formula  symmetry  system  theory  remark  highest phonon wavenumber at q = 0 (without LO–TO splitting) [1/cm]  expt.
CdZnS2  P-4m2  -  CHGNet 0.3.0 (machine-learned potential)  without LO-TO splitting  264  -
AuCoCu2  F-43m, no. 216  -  SevenNet-l3i5 (machine-learned potential)  without LO-TO splitting  181  -
CuInSe2  P3m1, no. 156  +2% equibiaxial strain in (0001), other strain components zero  DFT-PBEsol  without LO-TO splitting  217  unstrained CuInSe2 (I-42d): highest zone-centre phonon 212 cm⁻¹ (unpolarised far-infrared reflectivity)
BrCl2Na3  I4/mmm, no. 139  -  SevenNet-0 (machine-learned potential)  without LO-TO splitting  165  -
Ga3O6Sc  P-3m1, no. 164  -  MACE-MPA-0 (machine-learned potential)  without LO-TO splitting  653  -
GaLiS2  R3m, no. 160  -  DFT-PBE  without LO-TO splitting  420  -
Ag4BiSbSr  R3m, no. 160  -  SevenNet-0 (machine-learned potential)  without LO-TO splitting  120  -
C11b Si2W  -  ε_biax = -3.6% in the (001) plane  DFT-PBEsol  doubtful: differences from other cells or methods may come from unequal k-meshes, smearings or other settings; without LO-TO splitting  442  Si2W (I4/mmm): highest zone-centre phonon 450 cm⁻¹ (film, Raman scattering)
B4NAsSb2  R3m  -  MACE-MPA-0 (machine-learned potential)  without LO-TO splitting  926  -
CuO2Sn  P4mm, no. 99  -  DFT (LDA)  without LO-TO splitting  565  -
GeSi2  C2/m, no. 12  ε_biax = +1.5% in the (001) plane  PET-MAD-S 1.6 (machine-learned potential)  without LO-TO splitting  485  -
Hf2O6PbSn  Amm2, no. 38  -  SevenNet-0 (machine-learned potential)  without LO-TO splitting  743  -
zinc-blende CSi  -  uniaxially strained by +1.5% along [110]  GFN1-xTB (tight binding)  without LO-TO splitting  687  unstrained CSi (3C (zinc blende), F-43m): highest zone-centre phonon 797.5 cm⁻¹ (292 K, FTIR reflectance)
AlLa2O6Ru  P4/mmm, no. 123  -  DFT-PBE  without LO-TO splitting  720  -
Ge5C3  Pm  -  PET-MAD-S 1.6 (machine-learned potential)  without LO-TO splitting  685  -
Si7Sn  R3, no. 146  at 6 GPa  PET-OMat-S (machine-learned potential)  without LO-TO splitting  501  -
AlN3Nb2  P-6m2, no. 187  -  SevenNet-l3i5 (machine-learned potential)  without LO-TO splitting  763  -
CoMgO2  R3m, no. 160  -  rigid-ion Morse (force field)  not the ground state; without LO-TO splitting  661  -
Bi2Te3  -  nanosheet  PBE+D4  without LO-TO splitting  148  -
Al7As2P4Sb  Cm, no. 8  -  SevenNet-l3i5 (machine-learned potential)  without LO-TO splitting  408  -
zinc-blende BeSe  F-43m, no. 216  uniaxially strained by -1% along [110]  DFT-PBEsol  without LO-TO splitting  516  BeSe (F-43m): highest zone-centre phonon 501 cm⁻¹ (film, Raman scattering)
Bi2CaMg2  P-3m1, no. 164  uniaxially strained by +0.5% along [1-100]  PET-OMat-S (machine-learned potential)  without LO-TO splitting  223  -
In2SSe  P6_3mc, no. 186  -  PBE+D3(BJ)  without LO-TO splitting  270  -
wurtzite LiF  P63mc  -  DFT-PBE  without LO-TO splitting  526  LiF (Fm-3m): highest zone-centre phonon 305.2 cm⁻¹